formula & symmetry & theory & stiffness matrix element C33 [GPa] & stiffness matrix element C44 [GPa] & stiffness matrix element C66 [GPa] & expt. \\
\hline
dreyerite (bismuth vanadium tetraoxide) & - & AM05 & 278 & 35.9 & 11.8 & - \\
TlSe-type thallium indium selenide & - & LAK & 74.7 & 7.4 & 9.6 & C33 83.54 GPa (single crystal, ultrasonic pulse-echo overlap), C44 11.88 GPa (single crystal, ultrasonic pulse-echo overlap), C66 11.24 GPa (single crystal, ultrasonic pulse-echo overlap) \\
cubic perovskite potassium metaniobate & - & r²SCAN & 425 & 101 & 101 & C44 90 GPa (cubic, high-temperature cubic phase) \\
NaMgF3 & Pnma & vdW-DF3-opt2 & 120 & 39.5 & 45.0 & - \\
chalcopyrite zinc silicon diphosphide & - & SCAN & 153 & 79.3 & 76.6 & - \\
Ti$_3$GeC$_2$ & P6$_3$/mmc, #194 & LAK & 350 & 141 & 138 & - \\
perovskite potassium trifluoronickelate & - & HSE06 & 152 & 38.1 & 38.1 & - \\
NaVSi$_2$O$_6$ & C2/c, #15 & r2SCANh & 297 & 71.5 & 102 & - \\